Benchmark for U2Ni2Sn (P4/mbm)

### Lattice constant a
| source | value | notes |
|---|---|---|
| PBEsol | 6.665 Å | calculated |
| expt. | 7.236 Å | Mo2FeB2 type, powder, X-ray diffraction |
| expt. | 7.263 Å | X-ray diffraction |

### Band gap
| source | value | notes |
|---|---|---|
| PBEsol+SOC | 0.00 eV | calculated |
| BEEF-vdW | 0.00 eV | calculated |
| LDA | 0.00 eV | calculated |
| r2SCAN | 0.00 eV | calculated |
| PBEsol | 0.00 eV | calculated |
| r²SCAN+SOC | 0.00 eV | calculated |
| HISS | 0.00 eV | calculated |
| expt. | 0 eV | a metal, no gap |

### Lattice constant c
| source | value | notes |
|---|---|---|
| PBEsol | 4.031 Å | calculated |
| expt. | 3.691 Å | X-ray diffraction |
| expt. | 3.643 Å | Mo2FeB2 type, powder, X-ray diffraction |